Simulation summary

According to DFT-PBEsol, VBiO<sub>5</sub> (C2/c) (ε<sub>biax</sub> = +1.5% in the (001) plane) (remark: without LO-TO splitting) has a highest Γ-point phonon frequency of 876 cm-1.

At the DFT-PBEsol level, In<sub>6</sub>NP<sub>4</sub>As (P3m1) (at a pressure of 2 GPa) shows a min. optical phonon freq. at Γ (imag. as negative) of 29.14 cm-1.

According to DFT (r2SCAN), Pb<sub>4</sub>HgSTe<sub>4</sub> (R3m) has a calculated bandgap energy of 0.67 eV.

At the MS0 level, Be<sub>5</sub>Pt (F-43m) (-3.6% (001) biaxial strain, out-of-plane dimension fixed) shows an elastic strain energy of 37.24 meV atom⁻¹ and a mean biaxial stress (tension positive) of -20.51 GPa.

At the DFT (r2SCAN) level, CaInLiS<sub>3</sub> (C2/m) shows an average electron effective mass of 0.94 m₀.

According to BEEF-vdW, molybdenum mononitride (P6<sub>3</sub>/mmc) (uniaxially strained by +1.5% along [0001], zero transverse strain) has a DOS within ~0.2 eV of E<sub>F</sub> of 0.408 states/eV per atom, an elastic strain energy of 4.966 meV atom⁻¹ and a uniaxial stress σ (positive in tension) of 10.50 GPa.

At the DFT-PBEsol level, metacinnabar (mercury sulfide) (uniaxially strained by +1% along [001], zero transverse strain) (remark: without LO-TO splitting) shows a highest Γ-point phonon frequency of 174 cm-1. When HgS (F-43m) is measured, the highest zone-centre phonon is 177 cm⁻¹ (film, optical spectra).

At the WC level, TiCoGe (P-62m) (+3.6% biaxial strain in the (0001) plane) (remark: doubtful: the average over energy may be far from the value at the Fermi level itself, and can even change the other way) shows a DOS within ~0.2 eV of E<sub>F</sub> of 0.868 states/eV per atom.

At the DFT-PBEsol level, Cs2AgCl7 (I4/mmm) (+2.4% uniaxial strain along [001], other dimensions held) (remark: doubtful) shows an average high-frequency dielectric constant of 5.462 and a static refractive index n(0) averaged over directions of 2.337.

According to PBEsol0, Sr<sub>4</sub>SnSe<sub>5</sub> (R-3m) has a single-crystal elastic constant C33 of 78.73 GPa, a single-crystal elastic constant C44 of 40.75 GPa, a Poisson's ratio (Hill) of 0.245, a longitudinal sound velocity v<sub>l</sub> (polycrystalline) of 4.271 km/s, a shear sound speed (polycrystalline) of 2.483 km/s and a Debye temperature from elastic constants of 266.1 K.

At the rev-vdW-DF2 level, BaAg<sub>2</sub>Sn (R-3m) shows a heat of formation of -0.30 eV/atom.

According to DFT (r2SCAN), β-Sn (I41/amd) (+2% biaxial strain in the (110) plane, other dimensions held) has a min. optical phonon freq. at Γ (imag. as negative) of 48.30 cm-1.

According to optB88-vdW, chalcopyrite copper gallium telluride (under uniaxial strain of +0.75% in the [001] direction) has an elastic strain energy of 0.713 meV atom⁻¹ and a uniaxial stress σ (positive in tension) of 0.301 GPa.

At the DFT-PBEsol level, In<sub>2</sub>Te (R-3m) (at a pressure of 4 GPa) shows a DOS within ~0.2 eV of E<sub>F</sub> of 0.338 states/eV per atom.

According to DFT (r2SCAN), Cu<sub>3</sub>NbS<sub>2</sub>Te<sub>2</sub> (Cmm2) has a Hill shear modulus of 25.35 GPa, an E<sub>VRH</sub> of 62.58 GPa, a Poisson's ratio (Hill) of 0.234, a longitudinal sound velocity v<sub>l</sub> (polycrystalline) of 3.702 km/s and a shear sound speed (polycrystalline) of 2.181 km/s.

According to revM11, cadmium germanium nitride (I-42d) has a calculated bandgap energy of 7.56 eV.